At the r2SCAN level, Rb2Hf(BO3)2 in No. 166 shows a magnetic moment per atom of 0.00 μB per atom.
At the r2SCAN level, Pr3Pt3Bi4 in No. 220 shows a cell volume per atom of 26.3 Å^3/atom.
According to r²SCAN with spin-orbit coupling, CsCaBi in No. 62 has a valence-band-edge spin splitting calculated with r²SCAN of 0.000 meV, a r2SCAN Rashba coefficient α_R at the valence band maximum of 0.00 eV Å, a CB-edge spin splitting Δ_c from r2SCAN of 0.000 meV, an α_R (CBM, r2SCAN) of 0.00 eV Å and a r2SCAN VBM valley splitting of 0.000 meV.
At the r2SCAN level, LuCrOSe2 in No. 12 shows a cell volume per atom of 17.2 Å^3/atom.
At the PBE level, KMgSb in P4/nmm shows a cell volume per atom of 32.6 Å^3/atom. Experiment gives it a volume of 31.65 Å³/atom (diffraction).
At the r²SCAN+U level, MnThTa2O6 in No. 44 shows a maximum atomic magnetic moment μ_max of 4.07 μB, a spontaneous magnetization of 0.00 T and an energetic preference for ferromagnetism over the lowest-lying alternative ordering of -17 meV per magnetic atom.
According to PBE, CeIr2Ge2 in No. 129 has a ΔH_f of -0.76 eV atom⁻¹.
At the HSE06 level, Cu2ThSe3 in No. 63 shows a ΔH_f of -1.11 eV atom⁻¹.